First-principles data

RPBE predicts that BiNa3SbCl9 (P3m1) has an electron band mass of 0.97 m_0.
DFT-PBE predicts that cuprite Cu2O has a B0 of 112 GPa. In experiments on it, the bulk modulus is 105 GPa.
DFT-PBE gives Hg5S2Se2Te (I-4m2) a theoretical electronic band gap of 0.00 eV.
DFT-PBE gives Hg4PbSe5 (I4/mmm) (at a pressure of 3 GPa) a unit-cell edge length a of 4.113 Å, a lattice constant c of 28.76 Å, a mass density of 9.587 g/cm3, a mean nearest-neighbour distance of 2.838 Å and an average nearest-neighbor distance at the 6-coordinate Hg site of 2.890 Å.
DFT-PBEsol gives VMo2Ti2N5 (I4mm) a formation enthalpy of -1.15 eV per atom.
rSCAN gives 2H-NbS2 (P6_3/mmc) (at a pressure of 2 GPa) a DOS near EF (about ±0.2 eV) of 0.826 states/eV per atom.
SevenNet-0 (machine-learned potential) gives Ge3Hf3N8 (P-6) (remark: without LO-TO splitting) a highest phonon wavenumber at q = 0 (without LO–TO splitting) of 806 cm-1.
SevenNet-l3i5 (machine-learned potential) gives W5Mo (Cmmm) an average volume per atom of 16.2 A^3/atom.
HSE06@PBE predicts that ZnCdMgO3 (Cm) has a theoretical electronic band gap of 2.30 eV.
DFT-PBEsol predicts that Ir6WNb (P-6m2) (+1% uniaxial deformation along [0001]) has a mean strain normal to the load axis of -0.229 %.
EAM (force field) gives Co6MoTa (P4/mmm) an average volume per atom of 12.3 A^3/atom.
DFT-PBEsol gives wurtzite ZnS (biaxially strained by -0.8% in the (0001) plane) a strain energy per atom of 1.352 meV atom⁻¹ and an average in-plane stress (tensile positive) of -1.280 GPa.
optB88-vdW gives ZrHf2S6 (P-3m1) (+3% [11-20]/[1-100] shear strain) a theoretical minimum direct energy gap of 1.397 eV.
DFT-PBEsol gives ordered Hf0.25Zr0.5Ti0.25O2 (Pm) (biaxially strained by -3% in the (001) plane) a longest Ti–X distance (X = first-shell neighbor) of 1.989 Å and a lattice strain Δd/d0 of the (001) planes of 3.744 %.
BLYP gives NiIrGeSi (Pmc2_1) (-1.5% uniaxial deformation along [010]) a DOS near EF (about ±0.2 eV) of 0.329 states/eV per atom.
DFT-PBEsol gives ZnHg3SeTe3 (P4/mmm) a theoretical electronic band gap of 0.00 eV.
DFT-r2SCAN gives WTiO5 (I4mm) (at a pressure of 12 GPa) an average volume per atom of 15.9 A^3/atom.
PW91 gives a nanosheet of MoSe2 (εyy = +2.4%, other strain components zero, y in-plane and ⊥ shortest lattice vector) an electron band mass of 0.51 m_0.
DFT-PBEsol predicts that TiTaAlC (P-3m1) (-3% biaxial strain in the (0001) plane) has an average volume per atom of 13.3 A^3/atom.
DFT-PBEsol gives Sn4Cu3Au (Pmma) (biaxially strained by -1% in the (001) plane) a DOS near EF (about ±0.4 eV) of 0.333 states/eV per atom, a strain energy per atom of 1.877 meV atom⁻¹ and an average in-plane stress (tensile positive) of -1.342 GPa.
PET-OMat-S (machine-learned potential) predicts that NiIrTi2Si2 (P2_1/m) (+1.5% strain along [001], no Poisson relaxation) has a strain energy per atom of 2.943 meV atom⁻¹ and an applied uniaxial stress (σ > 0 for tension) of 4.480 GPa.
DFT (LDA) predicts that a sheet of HfSe2 has an ionization potential (IP) of 5.58 eV.
DFT-PBEsol gives BiIn (Fm-3m) a mass density of 9.015 g/cm3, a mean nearest-neighbour distance of 3.101 Å, a unit-cell edge length a of 6.202 Å and an average nearest-neighbor distance at the 6-coordinate Bi site of 3.101 Å.
DFT-PBEsol predicts that PdFe2MnB2 (Cmm2) (biaxially strained by +1% in the (100) plane) has a theoretical electronic band gap of 0.00 eV.
HSE06@PBE gives paraelectric NbLiO3 (R-3c) (biaxially strained by -2% in the (11-20) plane) a theoretical electronic band gap of 4.46 eV. As measured, unstrained NbLiO3 (R3c) has a band gap of 4.0 eV (approximate value).
PET-OMAD-S (machine-learned potential) predicts that L12 Ni3Ge (Pm-3m) (at a pressure of 4 GPa) (remark: without LO-TO splitting) has a highest phonon wavenumber at q = 0 (without LO–TO splitting) of 304 cm-1.
HSE06@PBE gives LaF3 (P-3m1) (at a pressure of 12 GPa) (remark: doubtful: the result may have an error that comes from the set-up or the analysis) a theoretical electronic band gap of 10.59 eV. Experiment gives LaF3 (P-3c1) at ambient pressure an optical gap of 10.1 eV (295 K, synchrotron VUV absorption edge).
DFT-r2SCAN gives MoNbTi2C4 (P2/m) an average nearest-neighbor distance at the 6-coordinate Nb site of 2.207 Å.
Stillinger-Weber (force field) gives ordered CdS0.5Se0.375Te0.125 (Pm) (+2% uniaxial deformation along [001]) an average volume per atom of 27.2 A^3/atom.
DFT-PBE predicts that SnZnNiRu (P4mm) has a DOS near EF (about ±0.2 eV) of 0.406 states/eV per atom and an avg. Fermi velocity vF of 4.987 10⁵ m/s.
DFT-PBE predicts that Mn4Si3Sb5 (P-4m2) has a unit-cell edge length a of 3.739 Å and a lattice constant c of 15.21 Å.
DFT (LDA) predicts that CuSnO2 (P4mm) has an average volume per atom of 14.4 A^3/atom.